Simulation summary

Rb$_3$SbSe$_4$ [I-43m, no. 217] was studied in DFT (LDA), where its calculated E$_g$ (direct) equals 1.416 eV.

CSe$_2$ [Cmce, no. 64] (P = 3 GPa) was studied in DFT (LDA), where its calculated E$_g$ (direct) equals 0.852 eV.

Within DD-r2SCANH, Ca$_4$Po$_3$S [Pm-3m, no. 221] is found to have a calculated E$_g$ (direct) of 2.843 eV.

the tantalum oxide Ta$_2$O$_5$ [Cmmm, no. 65] (biaxial ε$_∥$ = +1%, (001) plane) was studied in DFT-PBEsol, where its calculated E$_g$ (direct) equals 2.725 eV. In the lab, unstrained Ta2O5 (Amm2) shows a band gap of 4.0 eV (powder, diffuse reflectance).

Within DFT-r2SCAN, LiSb$_3$O$_4$Cl$_2$ [Amm2, no. 38] (biaxial ε$_∥$ = +2%, (100) plane) is found to have a calculated E$_g$ (direct) of 2.938 eV.

Cd$_2$Rb$_2$SSe$_2$ [C2/m, no. 12] was studied in DFT-HSE06, where its calculated E$_g$ (direct) equals 2.254 eV.

Within DFT (LDA), Zr$_3$GeO$_8$ [I-42m, no. 121] (under biaxial strain of +2% in the (110) plane, other dimensions fixed) is found to have a calculated E$_g$ (direct) of 4.044 eV.

the sodium cadmium phosphide NaCdP [F-43m, no. 216] was studied in DFT-r2SCAN, where its calculated E$_g$ (direct) equals 0.553 eV.

P$_2$S$_3$ [R-3m, no. 166] was studied in HSE06+D3, where its calculated E$_g$ (direct) equals 0.797 eV.

ordered CaS$_{0.5}$Se$_{0.5}$ [R-3m, no. 166] (biaxial ε$_∥$ = -1.5%, (0001) plane) was studied in r2SCANh, where its calculated E$_g$ (direct) equals 3.923 eV.

KCl$_2$F [P4/mmm, no. 123] (cell parameters taken from RbCl$_2$F) was studied in DFT (LDA), where its calculated E$_g$ (direct) equals 2.186 eV.

the lithium silver iodide Li$_4$AgI$_5$ [R3m, no. 160] was studied in DFT-HSE06, where its calculated E$_g$ (direct) equals 3.702 eV.

monoclinic Sb2SSeTe [P21/m] was studied in GW (G0W0@r2SCAN), where its calculated E$_g$ (direct) equals 0.575 eV.

Within DFT-PBEsol, ordered Na$_{0.5}$Li$_{0.5}$BeSb [P-3m1, no. 164] is found to have a calculated E$_g$ (direct) of 1.507 eV.

GaGeIO$_6$ [P312, no. 149] (cell parameters taken from GaPbIO$_6$) was studied in GW (G0W0@r2SCAN), where its calculated E$_g$ (direct) equals 3.860 eV.

Within DD-r2SCANH, the cesium gold bromide Cs$_2$AuBr [Cmcm, no. 63] (cell parameters taken from Cs$_2$AuCl) is found to have a calculated E$_g$ (direct) of 1.737 eV.

trigonal AgC$_2$N$_3$ was studied in HISS, where its calculated E$_g$ (direct) equals 5.259 eV.

Within SG4, the strontium tantalum nitride Sr$_3$TaN$_3$ [Cmcm, no. 63] is found to have a calculated E$_g$ (direct) of 1.194 eV.

MgO [Fm-3m] was studied in GW (G0W0@r2SCAN), where its calculated E$_g$ (direct) equals 7.636 eV. In experiments on it, the band gap is 8.0 eV (NaCl type).

Within TASK, SeO$_2$ [Pmc2$_1$, no. 26] is found to have a calculated E$_g$ (direct) of 5.024 eV.

Ca$_3$AlGa$_2$Si$_2$NbO$_{14}$ [C2, no. 5] ([100] axis strained by +1%, remaining dimensions unchanged) was studied in r2SCAN+D3(BJ)-ATM, where its calculated E$_g$ (direct) equals 4.368 eV.

ordered ZnS$_{0.2}$Se$_{0.8}$ [R3m, no. 160] was studied in GW (G0W0@PBEsol), where its calculated E$_g$ (direct) equals 2.459 eV. Experiment gives ZnS0.2Se0.8 (P63mc) a band gap of 2.84 eV (nanostructure, UV-vis absorption edge).

the lutetium copper oxide Lu$_3$CuO$_6$ [P-1, no. 2] ([100] axis strained by +3%, remaining dimensions unchanged) was studied in DFT-HSE06, where its calculated E$_g$ (direct) equals 2.439 eV, its strain energy equals 8.389 meV per atom and its σ (uniaxial, tension positive) equals 7.056 GPa.

NOF [P2$_1$2$_1$2$_1$, no. 19] was studied in rVV10, where its calculated E$_g$ (direct) equals 2.994 eV.

the barium magnesium arsenide BaMg$_2$As$_2$ [I4/mmm, no. 139] was studied in B1WC, where its calculated E$_g$ (direct) equals 1.889 eV.

Within HSEsol+SOC, the magnesium beryllium selenide Mg$_2$BeSe$_3$ [Cc, no. 9] is found to have a calculated E$_g$ (direct) of 3.644 eV and a directional harmonic mean hole mass ⟨1/m$_h$*⟩⁻¹ of 0.483 m0.

the lanthanum scandium lutetium oxide LaSc$_2$LuO$_6$ [P3m1, no. 156] was studied in LDA (VWN), where its calculated E$_g$ (direct) equals 3.525 eV.

Cs2GaF5 [P4/mmm] was studied in WC, where its calculated E$_g$ (direct) equals 5.890 eV.

MgCa$_3$PNI$_2$ [Pm, no. 6] was studied in DFT-HSE06, where its calculated E$_g$ (direct) equals 2.518 eV.

Within DFT-PBEsol, ordered In$_{0.25}$Al$_{0.75}$N [Amm2, no. 38] is found to have a calculated E$_g$ (direct) of 1.913 eV.

ordered KLi$_2$As$_{0.5}$Sb$_{0.5}$ [Pmm2, no. 25] was studied in HISS, where its calculated E$_g$ (direct) equals 1.555 eV, its directional harmonic mean hole mass ⟨1/m$_h$*⟩⁻¹ equals 0.402 m0, its Voigt–Reuss–Hill shear modulus equals 12.65 GPa, its isotropic Young's modulus in the Voigt–Reuss–Hill (VRH) scheme equals 31.23 GPa, its ν$_H$ equals 0.235 and its longitudinal wave velocity of the polycrystalline aggregate equals 3.845 km s⁻¹.

ordered In$_{0.75}$Ga$_{0.25}$As [P-4m2, no. 115] was studied in evGW@r2SCAN, where its calculated E$_g$ (direct) equals 0.464 eV. As measured, In0.75Ga0.25As (alloy, F-43m) has a band gap of 0.57 eV (13 K, photoluminescence).